Simulation summary

La4Ni4Ge2AsP [Imm2, no. 44], uniaxial [010] strain of +1.6% by r²SCAN → lattice constant a 4.089 Å, lattice constant b 17.07 Å, lattice constant c 7.109 Å, density 6.970 g/cm³, mean distance to the nearest neighbour 2.602 Å, shortest distance from P to its first shell of neighbours 2.284 Å
CoAgCu5 [R3m, no. 160] by PBEsol → lattice constant a 2.583 Å, lattice constant c 43.87 Å, density 9.520 g/cm³, mean distance to the nearest neighbour 2.512 Å
C3H5N3O8 [Cmc21, no. 36], (001)-plane biaxial strain: -1.5% by r²SCAN+D3(BJ) → lattice constant a 13.77 Å, lattice constant b 9.310 Å, lattice constant c 5.800 Å, density 1.886 g/cm³, mean distance to the nearest neighbour 1.178 Å, shortest distance from C to its first shell of neighbours 1.086 Å [measured: C3H5N3O8 (Cmc21): a = 14.046, b = 9.607, c = 5.903 Å (293 K, diffraction, on the paper's own axes)]
NiCu4Al2 [R-3m, no. 166] by r²SCAN → lattice constant a 2.649 Å, lattice constant c 42.19 Å, density 7.130 g/cm³, mean distance to the nearest neighbour 2.500 Å, shortest distance from Al to its first shell of neighbours 2.470 Å, longest distance from Al to its first shell of neighbours 2.649 Å
LaYAl2O6 [Imm2], +0.8% uniaxial strain along [100] by r²SCAN → lattice constant a 5.339 Å, lattice constant b 7.462 Å, lattice constant c 5.314 Å, density 5.926 g/cm³, mean distance to the nearest neighbour 1.984 Å, shortest distance from Al to its first shell of neighbours 1.888 Å
Ru2NiCuAl2 [P4mm, no. 99], under 5 GPa by r²SCAN → lattice constant a 2.935 Å, lattice constant c 17.13 Å, density 8.514 g/cm³, mean distance to the nearest neighbour 2.506 Å
Pb3SnSe4 [C2/m, no. 12] by HSE06 → lattice constant a 14.39 Å, lattice constant b 4.334 Å, lattice constant c 7.513 Å, density 7.604 g/cm³, mean distance to the nearest neighbour 3.043 Å, β of the conventional cell 100.1 °
Si2H4O2SSe [Pc, no. 7], under 3 GPa by HSE06+D3 → lattice constant a 5.444 Å, lattice constant b 5.897 Å, lattice constant c 8.118 Å, density 2.695 g/cm³, mean distance to the nearest neighbour 1.574 Å, shortest distance from Si to its first shell of neighbours 1.455 Å
ordered Ti5Ta0.5Nb0.5 [C2/m, no. 12], (001)-plane biaxial strain: +1.2% by r²SCAN → lattice constant a 8.266 Å, lattice constant b 8.287 Å, lattice constant c 6.474 Å, density 5.947 g/cm³, mean distance to the nearest neighbour 2.886 Å, shortest distance from Ta to its first shell of neighbours 2.916 Å
In3Ga4SbAs6 [Cm, no. 8], (001)-plane biaxial strain: -2% by r²SCAN → lattice constant a 17.96 Å, lattice constant b 4.094 Å, lattice constant c 10.29 Å, density 5.621 g/cm³, mean distance to the nearest neighbour 2.496 Å, shortest distance from Ga to its first shell of neighbours 2.444 Å
Mn3AlTe6 [Pm, no. 6], under 4.5 GPa by PBEsol → lattice constant a 6.669 Å, lattice constant b 3.840 Å, lattice constant c 9.190 Å, density 6.917 g/cm³, mean distance to the nearest neighbour 2.600 Å, shortest distance from Te to its first shell of neighbours 2.528 Å
ordered Mg0.5Zn0.5Se [P3m1, no. 156], uniaxial [0001] strain of +1.5% by r²SCAN → lattice constant a 4.081 Å, lattice constant c 20.47 Å, density 4.179 g/cm³, mean distance to the nearest neighbour 2.497 Å, shortest distance from Mg to its first shell of neighbours 2.535 Å, longest distance from Mg to its first shell of neighbours 2.596 Å
Zr2Ir3CuSi4 [P-4m2, no. 115], (001)-plane biaxial strain: +2% by r²SCAN → lattice constant a 4.004 Å, lattice constant c 9.777 Å, density 9.905 g/cm³, mean distance to the nearest neighbour 2.481 Å, shortest distance from Si to its first shell of neighbours 2.304 Å, longest distance from Si to its first shell of neighbours 2.396 Å
NbGeO4 [Cmmm, no. 65] by r²SCAN → lattice constant a 6.546 Å, lattice constant b 6.655 Å, lattice constant c 2.907 Å, density 6.019 g/cm³, mean distance to the nearest neighbour 1.913 Å
CuO [P42/mmc, no. 131] by r²SCAN → lattice constant a 2.899 Å, lattice constant c 5.135 Å, density 6.120 g/cm³, mean distance to the nearest neighbour 1.936 Å, shortest distance from Cu to its first shell of neighbours 1.936 Å, longest distance from Cu to its first shell of neighbours 1.936 Å [measured: CuO (tenorite, C2/c): density 6.508 g/cm³ (299 K)]
YAuSnS3 [Cmcm, no. 63], (001)-plane biaxial strain: +0.75% by r²SCAN → lattice constant a 4.079 Å, lattice constant b 14.26 Å, lattice constant c 10.18 Å, density 5.622 g/cm³, mean distance to the nearest neighbour 2.519 Å, shortest distance from Au to its first shell of neighbours 2.327 Å
Hf3PtS2Se6 [P2/m, no. 10] by HSE06+D3 → lattice constant a 6.300 Å, lattice constant b 3.681 Å, lattice constant c 12.38 Å, density 7.338 g/cm³, mean distance to the nearest neighbour 2.562 Å, β of the conventional cell 90.92 °
Pb3Cd2Se5 [R-3m] by r²SCAN → lattice constant a 4.222 Å, lattice constant c 51.94 Å, density 7.711 g/cm³, mean distance to the nearest neighbour 2.970 Å
La3Cu2Zn4 [C2/m] by r²SCAN → lattice constant a 10.81 Å, lattice constant b 4.505 Å, lattice constant c 8.690 Å, density 6.786 g/cm³, mean distance to the nearest neighbour 2.785 Å, β of the conventional cell 111.4 °
Pb2Ge3C [Cm, no. 8], under 8 GPa by r²SCAN → lattice constant a 12.99 Å, lattice constant b 3.915 Å, lattice constant c 5.636 Å, density 8.226 g/cm³, mean distance to the nearest neighbour 2.203 Å, shortest distance from Pb to its first shell of neighbours 2.252 Å
WHfS2Te2 [P-3m1, no. 164], (0001)-plane biaxial strain: -1% by r²SCAN+D3(BJ) → lattice constant a 3.282 Å, lattice constant c 28.15 Å, density 8.620 g/cm³, mean distance to the nearest neighbour 2.666 Å, shortest distance from Hf to its first shell of neighbours 2.900 Å, longest distance from Hf to its first shell of neighbours 2.900 Å
ordered Al1.5Ga0.5Se3 [Cm, no. 8] by HSE06 → lattice constant a 13.18 Å, lattice constant b 7.084 Å, lattice constant c 7.108 Å, density 3.703 g/cm³, mean distance to the nearest neighbour 2.371 Å, β of the conventional cell 122.4 °
Fe8S4TeSe3 [I4mm] by r²SCAN+D3(BJ) → lattice constant a 7.242 Å, lattice constant c 10.61 Å, density 5.605 g/cm³, mean distance to the nearest neighbour 2.181 Å, shortest distance from Fe to its first shell of neighbours 2.130 Å, longest distance from Fe to its first shell of neighbours 2.593 Å
NiSeO4 [Cmcm] by r²SCAN (remark: not the ground state) → lattice constant a 5.414 Å, lattice constant b 8.133 Å, lattice constant c 6.313 Å, density 4.818 g/cm³, mean distance to the nearest neighbour 1.708 Å [measured: a = 5.406, b = 8.095, c = 6.351 Å (diffraction, on the paper's own axes), density 4.808 g/cm³ (NiSO4 type, 298 K, X-ray density, X-ray powder diffraction)]
CoPt6In [P4/mmm], -1% biaxial strain in the (001) plane by PBEsol (remark: not the ground state) → lattice constant a 3.869 Å, lattice constant c 7.971 Å, density 18.71 g/cm³, mean distance to the nearest neighbour 2.709 Å, shortest distance from Pt to its first shell of neighbours 2.700 Å, longest distance from Pt to its first shell of neighbours 2.857 Å
TaFe6Ga [P4/mmm], -1.5% uniaxial strain along [001] by PBEsol → lattice constant a 3.571 Å, lattice constant c 7.477 Å, density 10.20 g/cm³, mean distance to the nearest neighbour 2.522 Å, shortest distance from Ta to its first shell of neighbours 2.525 Å, longest distance from Ta to its first shell of neighbours 2.651 Å
ilmenite-type ZnGeO3 [R-3, no. 148] by r²SCAN → lattice constant a 4.976 Å, lattice constant c 13.86 Å, density 6.233 g/cm³, mean distance to the nearest neighbour 1.899 Å, shortest distance from O to its first shell of neighbours 1.875 Å, longest distance from O to its first shell of neighbours 1.997 Å [measured: a = 4.957, c = 13.86 Å (ilmenite type, high-pressure phase)]
TaNbW2Co8 [P3m1, no. 156], uniaxial [1-100] strain of -1.5% by r²SCAN → lattice constant a 4.626 Å, lattice constant c 7.662 Å, density 12.89 g/cm³, mean distance to the nearest neighbour 2.435 Å, shortest distance from Ta to its first shell of neighbours 2.700 Å, longest distance from Ta to its first shell of neighbours 2.892 Å
MgHg2Be2Te5 [R3m], at 3 GPa by r²SCAN → lattice constant a 4.269 Å, lattice constant c 107.0 Å, density 6.380 g/cm³, mean distance to the nearest neighbour 2.560 Å, shortest distance from Mg to its first shell of neighbours 2.684 Å, longest distance from Mg to its first shell of neighbours 2.735 Å
Zr2FeAl3 [R-3m, no. 166], parallel (FM) spin order by PBEsol → lattice constant a 5.235 Å, lattice constant c 12.45 Å, density 5.381 g/cm³, mean distance to the nearest neighbour 2.701 Å
Sr2WO4 [I4/mmm], +2% biaxial strain in the (100) plane by r²SCAN → lattice constant a 3.922 Å, lattice constant c 13.20 Å, density 6.925 g/cm³, mean distance to the nearest neighbour 2.162 Å, shortest distance from W to its first shell of neighbours 1.961 Å, longest distance from W to its first shell of neighbours 2.136 Å
WMoRuCu [Pmm2, no. 25], under 2.5 GPa by r²SCAN → lattice constant a 2.750 Å, lattice constant b 4.338 Å, lattice constant c 4.726 Å, density 13.09 g/cm³, mean distance to the nearest neighbour 2.666 Å, shortest distance from W to its first shell of neighbours 2.697 Å